Computed values

Within r²SCAN, BaTiSe3 (barium titanium selenide) (P6_3/mmc) (+2% uniaxial strain along [0001], other dimensions held) is found to have a ⟨dNN⟩ of 2.762 angstrom, a shortest Ba–neighbor distance in the first coordination shell of 3.542 angstrom and a longest center-to-vertex distance in the Ba coordination polyhedron of 3.700 angstrom.
SrO (P63/mmc) was studied in HSE, where its volume per atom equals 20.3 Å3/atom. In the lab, SrO (Fm-3m) shows a volume of 14.99 Å³/atom (diffraction).
sodium lithium platinum oxide (NaLi3PtO4) (P1) (Cm order with 54% unlike pairs) was studied in WC, where its density of states within about 0.4 eV of the Fermi energy equals 0.653 states/eV per atom.
Within MACE-MPA-0 (machine-learned potential), sodium lithium lutetium phosphide (NaLi2LuP2) (P-3m1) is found to have a lowest ω_opt(Γ) (< 0 if imaginary) of 118.0 1/cm.
intermetallic AgRu (Pm-3m) was studied in AM05, where its formation energy from the elements equals 0.90 eV/atom.
CuCrTe2 (R-3m) was studied in GGA-PBEsol, where its magnetic moment equals 0.75 μ_B/atom.
Within TASK, intermetallic V2Cu3Ni3 (Pmmm) is found to have a density of states within about 0.2 eV of the Fermi energy of 1.038 states/eV per atom, a spin polarisation of the electronic states near the Fermi level of 90.86 % and a maximum site-projected spin moment of 2.167 μ_B.
indium zirconium carbide (In2ZrC) (P6_3/mmc) was studied in r²SCAN, where its volume per atom equals 18.8 Å3/atom.
Within r²SCAN, BiYO2Se (Cmcm) (+2.4% biaxial strain in the (100) plane, other dimensions held) (remark: doubtful) is found to have an effective mass of electrons of 0.54 m_0.
Within PET-MAD-S 1.6 (machine-learned potential), zinc niobium fluoride (ZnNbF6) (Fm-3m) (-1% biaxial strain in the (001) plane) is found to have a strain energy Es of 2.151 meV per atom and a mean biaxial stress (tension positive) of -2.291 GPa.
Cs2SnF6 (cesium hexafluorostannate) (Fm-3m) was studied in GGA-PBEsol (remark: without LO-TO splitting), where its highest Γ-point phonon frequency equals 541 1/cm.
Within HISS, ScLa4SbSe2 (P2/m) is found to have a density of states within about 0.2 eV of the Fermi energy of 0.409 states/eV per atom.